Simulation summary

1. Mn2SnF6 (No. 162): r²SCAN volume 15.0 Å³/atom
2. WRu3CoSi5 (P4mm): PET-OMat-S (machine-learned potential) elastic constant C44 83.25 GPa, Poisson's ratio (Hill average) 0.333, longitudinal speed of sound in a polycrystal 6.172 km/s, transverse speed of sound in a polycrystal 3.092 km/s, elastic Debye temperature 443.4 K
3. TiPtTe4 (P-3m1), neutral Te vacancy (next to 3 Pt), 24-atom cell, from the pure elements: optB88-vdW (remark: doubtful: it includes the strain energy of another functional's geometry) defect formation energy 1.49 eV
4. Au2In2Bi (No. 36): r²SCAN density of states within about 0.2 eV of the Fermi level 0.310 states/eV per atom
5. Cs2K2HgSb2 (R-3m), Ag substituting for Hg, 1 in 4: HSE06 calculated widest gap near the Fermi level 0.833 eV, net spin moment of the cell 1 μB, largest spin moment on one atom 0.237 μB
6. MnNiSe2 (P-3m1), neutral Se-on-Ni antisite, 36-atom cell: r2SCAN+rVV10 density of states within about 0.4 eV of the Fermi level 0.599 states/eV per atom, spin polarisation near the Fermi level -30.80 %, net spin moment of the cell 56.43 μB, largest spin moment on one atom 4.527 μB
7. MnPd3Ga2 (No. 123), (110)-oriented surface, 4.4 Å film: HSE06 net moment 0.78 μB/atom
8. 6H-perovskite Ba3LaRu2O9: r²SCAN lattice constant a 5.962 Å, lattice constant c 15.14 Å; vs measured: a = 5.958, c = 15.006 Å (6H perovskite)
9. Cu2PdSn (No. 31), neutral antisite palladium on the copper sublattice (site 2 of 2), 32-atom cell, from the pure elements: PBEsol defect formation energy -0.63 eV
10. ordered Hf4.5Ti0.5N2 (No. 2), middle pair: r²SCAN density of states within about 0.4 eV of the Fermi level 0.524 states/eV per atom, interaction energy of the pair (negative for attraction) -0.079 eV
11. Hf3Ti2C2N3 (No. 44), neutral titanium-site vacancy (next to 4 C and 2 N), 50-atom cell, from the pure elements: optB88-vdW (remark: doubtful: it includes the strain energy of another functional's geometry) defect formation energy 5.01 eV
12. Ta2SnO6 (C2/c): LDA calculated widest gap near the Fermi level 2.245 eV, calculated gap between filled and empty levels 2.245 eV
13. wurtzite cuprous hydride, (11-20)-oriented surface, 4.2 Å film: PBEsol ionization energy 4.67 eV
14. Cs2CaI3Cl (No. 71): r²SCAN (remark: doubtful) hole mass (harmonic mean over directions) 1.597 m_e
15. stannite Cu2ZnGeTe4, substitutional platinum impurity at the copper site, 1 in 10: MS-B86bl (remark: doubtful: it includes the strain energy of another functional's geometry) substitution energy 0.43 eV
16. Ca2Pd2Bi (C2/c), (010) surface, 5.6 Å film: r²SCAN surface energy 0.77 J/m2
17. Sc3P (Pnma), neutral P vacancy, 32-atom cell: r²SCAN density of states within about 0.4 eV of the Fermi level 0.987 states/eV per atom
18. W2Fe3P (P63/mmc), neutral P vacancy, 36-atom cell: PBEsol+DMFT largest lasting moment of a d shell in the paramagnet 1.168 μB, largest instantaneous moment of a d shell 2.068 μB
19. trinickel aluminide (Ni3Al) (No. 59): MS-PBEl density of states within about 0.2 eV of the Fermi level 1.237 states/eV per atom
20. Hf4InGaN2 (P-6m2), C substituting for N, 1 in 8: r2SCAN+rVV10 substitution energy 1.17 eV
21. gallium monosulfide (GaS) (No. 58): HSE06 calculated band gap 2.64 eV; vs measured: GaS (β): band gap 2.5 eV (indirect)
22. ordered Zr0.5Ti0.5Pd, film, in (110) orientation,, about 13 Å thick (on the ordered crystal's own axes): HISS work function 3.82 eV
23. double perovskite Ca2OsInO6, neutral oxygen-site vacancy (next to 1 Os), 40-atom cell: PBEsol (remark: not the ground state) net spin moment of the cell 12 μB, largest spin moment on one atom 1.498 μB
24. Pd9Au2Ag (No. 123), neutral gold-site vacancy, 24-atom cell, from the pure elements: r2SCAN+D3(BJ)-ATM defect formation energy 1.69 eV
25. tantalum diarsenide (TaAs2) (No. 12), neutral antisite tantalum on the arsenic sublattice (5-fold site), 36-atom cell: r²SCAN mean outward shift of the defect site's first shell of neighbours 0.072 Å, largest shift of a host atom 0.195 Å
26. SbTe (No. 164), substitutional platinum impurity at the antimony site (site 3 of 3), 1 in 18: r2SCAN+D3(BJ) lattice constant a 4.252 Å, lattice constant c 23.83 Å, mean distance from the doped site to its 3 nearest neighbours 2.695 Å, change in volume per atom -2.885 %
27. Ti2TaNi2Al5 (No. 127): PBEsol density of states within about 0.4 eV of the Fermi level 0.636 states/eV per atom
28. Li2BaSrSb2 (No. 164), (11-20)-oriented surface, 12.1 Å film: r²SCAN electron affinity 2.33 eV
29. Ta3Mo5 (No. 123), substitutional vanadium impurity at the molybdenum site (next to 2 Mo and 6 Ta), 1 in 20: BEEF-vdW (remark: doubtful: it includes the strain energy of another functional's geometry) substitution energy 0.22 eV
30. Hf18Zr6N11F (No. 8): HSE06 density of states within about 0.4 eV of the Fermi level 0.452 states/eV per atom
31. zinc monoselenide (ZnSe) (No. 160): Stillinger-Weber (force field) volume 22.8 Å³/atom; vs measured: ZnSe (F-43m): volume 22.55 Å³/atom (diffraction)
32. Sc4HfAl2 (No. 166), (10-11)-oriented surface, 12.3 Å film: SOGGA density of states within about 0.2 eV of the Fermi level 1.218 states/eV per atom